tetragonal intermetallic YCu4Zn2 [I4/mmm], +1.5% (001) biaxial strain
functional: hybrid DFT (HSE06)
remark: without LO-TO splitting
highest-frequency Γ mode without LO–TO splitting: 258 cm-1

monoclinic HgTlBiSnBr4 [Cm]
functional: DFT (r2SCAN)
atomic volume: 37.2 A^3/atom

monoclinic calcium cobalt oxide (Ca3CoO6) [C2/m]
functional: optB86b-vdW
net magnetic moment μ: 0.30 μ_B/atom

Fe5Ga [C2/m]
functional: DFT (LDA)
density of states N(E) averaged over approximately E_F ± 0.2 eV: 0.636 states/eV per atom
spin polarization near the Fermi level: 0.89 %
maximum atom-resolved spin moment: 2.306 μ_B

monoclinic nickel platinum boride (Ni5PtB6) [Cm]
functional: MS0
atomic volume: 9.0 A^3/atom

tetragonal Ag2HgSiO4 [I-42m]
functional: DFT (r2SCAN)
ΔH_f: -1.22 eV per atom

L12 titanium trialuminide [Pm-3m], uniaxial strain ε = +0.5% along [110]
functional: MEAM (force field)
remark: without LO-TO splitting
highest-frequency Γ mode without LO–TO splitting: 374 cm-1

tetragonal silver palladium germanide (Ag4Pd4Ge) [I4/mmm]
functional: DFT (r2SCAN)
atomic volume: 15.9 A^3/atom

tetragonal hafnium germanide (Hf2Ge) [I4/mcm]
functional: PET-OMAD-S (machine-learned potential)
remark: without LO-TO splitting
highest-frequency Γ mode without LO–TO splitting: 226 cm-1

1T-titanium diselenide, uniaxial strain ε = +1.2% along [11-20]
functional: DFT (r2SCAN)
calculated energy band gap: 0.00 eV
measured: unstrained TiSe2 (1T, normal state (1x1x1), P-3m1): band gap 0.07 eV (300 K, earlier equilibrium experiments)

cubic intermetallic Nb6RuAu [Pm-3]
functional: HSE03
atomic volume: 17.1 A^3/atom

orthorhombic Cu2SiSe3 [Imm2], under 1 GPa pressure
functional: optB88-vdW
density of states N(E) averaged over approximately E_F ± 0.2 eV: 0.119 states/eV per atom